Computed values

DFT (r2SCAN) run on monoclinic Mo3Ti5 (C2/m) finished: volume = 16.3 Å³/atom
hybrid DFT (HSE06) run on Sn3WO6 (C2/c) finished: theoretical least direct gap = 2.66 eV
r²SCAN+rVV10 run on BiAl2Se4 (P4/nnc) finished: density = 5.09 g/cm³, energy above competing phases = -38 meV/atom, cohesive energy = 3.83 eV/atom
Boltzmann equation in the hybrid HSE06 run on SrGe4O9 (P321) finished: share of the lattice thermal conductivity that is tunnelling between modes at 300 K by the Boltzmann equation in HSE06 = 30.80 %, mean width of the phonons, as a share of their frequency, in HSE06 at 300 K = 2.2 %
r²SCAN+rVV10 run on CsSbS2 (P21/c) finished: volume = 32.1 Å³/atom [lab value: volume = 32.64 Å³/atom (diffraction)]
Boltzmann equation in PET-OMat, on a structure that the potential relaxed and DFT didn't run on triclinic CuCo2P2O8 (P-1), temperature: 300 (remark: without scattering by spins) finished: mean lattice thermal conductivity at 300 K by the Boltzmann equation in a learned potential = 6.41 W/(m K), lattice thermal conductivity in its best direction at 300 K by the Boltzmann equation in a learned potential = 8.07 W/(m K), lattice thermal conductivity in its worst direction at 300 K by the Boltzmann equation in a learned potential = 4.48 W/(m K), ratio of the best direction's lattice thermal conductivity to the worst's at 300 K by the Boltzmann equation in a learned potential = 1.80, mean lattice thermal conductivity with one isotope of each element at 300 K by the Boltzmann equation in a learned potential = 6.42 W/(m K), lattice thermal conductivity along a at 300 K by the Boltzmann equation in a learned potential = 7.88 W/(m K)
DFT (r2SCAN) run on rhombohedral PbGeO3(3-1-21) surface (R-3) finished: surface energy = 0.45 J/m2
r²SCAN+U run on triclinic V3Ru2NaO12 (P-1) finished: bulk modulus = 68 GPa
linear response in PBEsol run on tetragonal Hf3Si2 (P4/mbm) finished: electron-phonon coupling λ = 0.38
Meep, on r²SCAN+rVV10 run on tetragonal BiZnBaAs (I4/mmm) finished: wire-grid extinction ratio at 193 nm = 12.0 dB, wire-grid transmittance at 193 nm = 27 %
Boltzmann equation in r²SCAN run on calcite LuBO3 (R-3c), temperature: 100 finished: mean lattice thermal conductivity at 100 K by the Boltzmann equation in r2SCAN = 35.93 W/(m K), lattice thermal conductivity in its worst direction at 100 K by the Boltzmann equation in r2SCAN = 34.46 W/(m K), ratio of the best direction's lattice thermal conductivity to the worst's at 100 K by the Boltzmann equation in r2SCAN = 1.13, mean width of the phonons, as a share of their frequency, at 100 K by the Boltzmann equation in r2SCAN = 0.38 %, share of the lattice thermal conductivity that is tunnelling between modes at 100 K by the Boltzmann equation in r2SCAN = 0.52 %
an independent-particle absorption spectrum (r²SCAN, shifted to HSE06's gap) run on monoclinic Zn2CdS3 (Cc) finished: limiting solar efficiency of a film 50 nm thick = 1.97 %, theoretical height of the onset of absorption above the band gap = 0.03 eV
r²SCAN+rVV10, from the optical spectrum run on tetragonal In4NiMg (P4/mmm) finished: plasma energy of the free electrons = 6.46 eV
DFT (r²SCAN) run on orthorhombic VMnCuO4 (Cmcm), start: r²SCAN finished: band gap of the r2SCAN run from which G0W0 starts = 1.24 eV
r²SCAN+rVV10 run on tetragonal Sr2SbH(001) surface (P4/nmm) finished: ionization potential = 3.06 eV
r²SCAN with independent particles and HSE06's gap, at long wavelengths run on orthorhombic Cd2SiO4 (Pnma), gap: HSE06, wavelength: 420, thickness: 500 finished: long-wave refractive index by independent particles = 1.706, long-wave birefringence by independent particles = 0.030 [lab value: Cd2SiO4 (Fddd): size of the birefringence = 0.014 (at 589 nm)]
DFT (r2SCAN) run on triclinic VBiSrO5 (P-1) (remark: without LO-TO splitting) finished: highest zone-center phonon = 885 cm-1
DFT (r2SCAN) run on cubic TiAs (Fm-3m) finished: shear modulus = 73 GPa, Young's modulus = 181 GPa
an independent-particle absorption spectrum (r²SCAN, shifted to G0W0's gap) run on orthorhombic AgSbSiO5 (Pnna), gap: G0W0, wavelength: 589, thickness: 500 finished: theoretical height of the onset of absorption above the band gap = 0.93 eV, refractive index at 589 nm = 1.72, birefringence at 589 nm = 0.025
DFT (r2SCAN) run on monoclinic Cu2Sr4O7(10-3) surface (P2_1/c) finished: surface energy = 0.97 J/m2
Boltzmann equation in r²SCAN, with La's mass set to 300 run on tetragonal SnLa2Se (I4_1/amd), temperature: 300, mass of: La, mass: 300.0 (remark: without scattering by electrons; metallic, and in good metals electrons carry most of the heat; the lattice part leaves out scattering by electrons, so may be too high) finished: lattice thermal conductivity along b at 300 K by the Boltzmann equation in r2SCAN, with one element's mass changed = 5.70 W/(m K), lattice thermal conductivity along c at 300 K by the Boltzmann equation in r2SCAN, with one element's mass changed = 4.95 W/(m K)
Boltzmann equation in the hybrid HSE06 run on orthorhombic Al4CO4 (Cmc2_1), temperature: 300, grain: 2000 finished: mean lattice thermal conductivity at 300 K by the Boltzmann equation in HSE06 = 48.54 W/(m K), lattice thermal conductivity in its worst direction at 300 K by the Boltzmann equation in HSE06 = 37.91 W/(m K), ratio of the best direction's lattice thermal conductivity to the worst's at 300 K by the Boltzmann equation in HSE06 = 1.60, mean width of the phonons, as a share of their frequency, at 300 K by the Boltzmann equation in HSE06 = 0.39 %, share of the lattice thermal conductivity that is tunnelling between modes at 300 K by the Boltzmann equation in HSE06 = 0.50 %, mean lattice thermal conductivity in grains of 2000 nm at 300 K by the Boltzmann equation in HSE06 = 41.21 W/(m K)
DFT (r2SCAN) run on Ca2PdCu2 (Immm) finished: formation energy = -0.33 eV/atom
r²SCAN+rVV10, with independent particles run on monoclinic NiSc2As (P2_1/m), gap: HSE06, wavelength: 193, period: 100, width: 30, height: 150 finished: film's refractive index n at 193 nm = 1.58, film's extinction coefficient k at 193 nm = 1.83